Computed values

With r2SCAN, we obtain for Er4Y3Ir2Po2 (space group Imm2) (remark: 4f levels left out) a calculated energy band gap of 0.00 eV. Calculations on Ni2CuZn (space group Fm-3m) with r2SCAN yield a net magnetic moment μ of 0.00 Bohr magnetons per atom. Calculations on Nb2Ir2GaAs (space group P-4m2) with r2SCAN yield a density of 11.03 g cm⁻³ and a cohesive energy per atom of 6.17 eV/atom. Calculations on K2Mn3O4 (space group Fddd) with r2SCAN yield a maximum local moment m_max of 3.87 Bohr magnetons, a μ_0M_s of 0.45 T and an energy advantage of parallel spin alignment over the best alternative arrangement of -156 meV per magnetic atom. With r2SCAN+D4, we obtain for PtTeSe (space group P3m1) a net magnetic moment μ of 0.00 Bohr magnetons per atom. With r2SCAN+rVV10, we obtain for Cs2NaSmCl6 (space group Fm-3m) a heat of formation of -2.52 eV/atom. Calculations on KLuTe2 (space group P-3m1) with HSE06 yield a calculated direct band gap of 2.69 eV, a density of 5.55 g cm⁻³ and an E_hull (compound itself excluded from the hull) of 15 meV per atom. Calculations on Li2BeBr4 (space group P-3m1) with r2SCAN+rVV10 yield a net magnetic moment μ of 0.00 Bohr magnetons per atom. With HSEsol, we obtain for PbBr2 (lead(II) bromide) (space group P-3m1) a V/N of 36.6 Å³ per atom. As measured, PbBr2 (Pnma) has a volume of 30.34 Å³/atom (diffraction). With LAK, we obtain for Ca2MgP2 (space group Ibam) a density of 2.34 g cm⁻³. With r2SCAN, we obtain for LiCdIn2P3 (space group I-4m2) a density of 4.60 g cm⁻³ and a cohesive energy per atom of 2.93 eV/atom. With G₀W₀@r2SCAN (with r2SCAN's spin-orbit coupling added), we obtain for BiSBr (space group Pnma) a calculated Eg^dir (G0W0+SOC) of 2.35 eV and a calculated difference between the direct and fundamental band gaps (G0W0+SOC) of 0.03 eV. Calculations on CrB-type scandium monosilicide (space group Cmcm) with PBE yield a V/N of 18.1 Å³ per atom. Calculations on Ac2TiMoO6 (space group P21/c) with r2SCAN+U yield a bulk elastic modulus of 163 GPa. With r2SCAN+rVV10, we obtain for LaAcTe2 (space group R-3m) a density of 7.26 g cm⁻³, an E_hull (compound itself excluded from the hull) of 1 meV per atom, a cohesive energy per atom of 5.05 eV/atom and a N(EF) of 0.64 per eV per atom. With r2SCAN, we obtain for KErTe2 (space group R-3m) a density of 5.47 g cm⁻³ and an E_hull (compound itself excluded from the hull) of -149 meV per atom. Calculations on Rb2FeBr5 (space group I4mm) with r2SCAN+rVV10 yield a heat of formation of -1.36 eV/atom. With PBE, we obtain for marcasite FeTe2 (space group Pnnm) a net magnetic moment μ of 0.00 Bohr magnetons per atom. With r2SCANh, we obtain for RaTiO3 (space group Amm2) a heat of formation of -3.31 eV/atom. Calculations on Zr5TiO2 (space group Pmm2) with r2SCAN yield a V/N of 17.0 Å³ per atom. With r2SCAN+U, we obtain for CsCo2O4 (space group I-4) a density of 3.83 g cm⁻³ and an E_hull (compound itself excluded from the hull) of 126 meV per atom. With HSE06, we obtain for CsNiO2 (space group P-1) an electronic band gap at the HSE06 level of 3.01 eV. Calculations on AgNiO2 (silver nickelate) (space group C2/m) with r2SCAN yield a density of 7.28 g cm⁻³, a cohesive energy per atom of 4.11 eV/atom and a N(EF) of 0.25 per eV per atom. With r2SCAN, we obtain for Nb3MnP4 (space group P-3m1) a maximum local moment m_max of 3.30 Bohr magnetons, a μ_0M_s of 0.00 T, an absolute spin polarisation at the Fermi level of 0.0 % and an energy advantage of parallel spin alignment over the best alternative arrangement of -5 meV per magnetic atom.